Simulation summary

BaHg2CTe (space group P3m1)
functional: vdW-DF-C09
ΔH_f: 0.1 eV/atom

MoVSn₂Se₈ (space group P2/m)
functional: r²SCAN+rVV10
remark: doubtful: it includes the strain energy of another functional's geometry
ΔH_f: -0.5 eV/atom

HfTa₅N₆ (space group P-31m)
functional: DFT-LDA
remark: doubtful: it includes the strain energy of another functional's geometry
ΔH_f: -1.7 eV/atom

ordered Ge₀.₂₅Si₀.₇₅ (space group R3)
functional: GGA-PBEsol
remark: doubtful: it includes the strain energy of another functional's geometry
ΔH_f: 0.0 eV/atom

Li₃TlV₂O₆ (space group Pc)
functional: PBE+U
ΔH_f: -2.2 eV/atom

Ca₂ZrRuO₆ (space group P4/mmm)
functional: GGA-PBEsol
ΔH_f: -2.5 eV/atom

TaAsCl (space group P-3m1)
functional: DFT-LDA
remark: doubtful: it includes the strain energy of another functional's geometry
ΔH_f: -0.6 eV/atom

Mo₂CrN₃ (space group R-3)
functional: GGA-PBE
remark: doubtful: it includes the strain energy of another functional's geometry
ΔH_f: -0.4 eV/atom

InLiO (space group P4/mmm)
functional: DFT-LDA
ΔH_f: -1.4 eV/atom

palladium antimonide (space group Fm-3m)
functional: MACE-MPA-0 (machine-learned potential)
ΔH_f: -0.3 eV/atom

Rb₂TlScCl₆ (space group Fm-3m)
functional: GGA-PBE
ΔH_f: -1.9 eV/atom

LaLuAl₂O₆ (space group Pm)
functional: GGA-PBEsol
ΔH_f: -3.1 eV/atom

ordered Sn₀.₅Ge₀.₅O (space group Cmc2₁)
functional: vdW-DF-cx
ΔH_f: -1.3 eV/atom

PbPt₃S₄Se₄ (space group P2/m)
functional: GGA-PBEsol
remark: doubtful: it includes the strain energy of another functional's geometry
ΔH_f: -0.3 eV/atom

Cs₂Rb₂Co₂O₅ (space group C2/c)
functional: PBE+U
ΔH_f: -1.5 eV/atom

AgCrSeTe (space group R3m)
functional: MS2
remark: doubtful: it includes the strain energy of another functional's geometry
ΔH_f: -0.3 eV/atom

MnCoB2 (space group P21/m)
functional: MACE-MPA-0 (machine-learned potential)
remark: not the ground state
ΔH_f: -0.4 eV/atom

PbSnCl₆ (space group Pmma)
functional: DFT-LDA
remark: doubtful: it includes the strain energy of another functional's geometry
ΔH_f: -0.9 eV/atom

In₅AlP₆ (space group P-4m2)
functional: WC
remark: doubtful: it includes the strain energy of another functional's geometry
ΔH_f: -0.3 eV/atom

HfZrSi2 (space group Pmm2)
functional: GGA-PBE
remark: doubtful: it includes the strain energy of another functional's geometry
ΔH_f: -0.6 eV/atom

NbCoCu (space group Imma)
functional: r²SCAN+rVV10
remark: doubtful: it includes the strain energy of another functional's geometry
ΔH_f: 0.0 eV/atom

GeBi₄Te₇ (space group P-3m1)
functional: rVV10
ΔH_f: -0.2 eV/atom
experiment: formation enthalpy -231.7 kJ/mol (powder, 298 K, EMF of concentration cells)

V₂W₃C₂N₃ (space group Pm)
functional: optB86b-vdW
remark: doubtful: it includes the strain energy of another functional's geometry
ΔH_f: -0.7 eV/atom

In₂GaPAs₂ (space group Imm2)
functional: revPBE
ΔH_f: -0.3 eV/atom

Cs₂LiInCl₆ (space group R-3m)
functional: DFT-LDA
ΔH_f: -1.9 eV/atom

TiW₂NbO₈ (space group Pmmm)
functional: rSCAN
remark: doubtful: it includes the strain energy of another functional's geometry
ΔH_f: -2.5 eV/atom

Bh CoPt (space group P-6m2)
functional: GGA-PBEsol
ΔH_f: 0.0 eV/atom
experiment: CoPt (P4/mmm): formation enthalpy -26.8 kJ/mol (ordered)

In6N5P (space group Cm)
functional: GGA-PBEsol
remark: doubtful: it includes the strain energy of another functional's geometry
ΔH_f: -0.1 eV/atom

NaCdP (space group P6₃mc)
functional: PET-OMAD-S (machine-learned potential)
ΔH_f: -0.2 eV/atom

PrTiO₂S (space group P4/mmm)
functional: GGA-PBE
remark: not the ground state
ΔH_f: -2.5 eV/atom

rutile-type ruthenium(IV) oxide
functional: vdW-DF2
ΔH_f: -1.4 eV/atom
experiment: formation enthalpy -1.054 eV/atom

Mg₂SnSe₆O, two-dimensional (2D) nanosheet
functional: MACE-MPA-0 (machine-learned potential)
ΔH_f: -0.5 eV/atom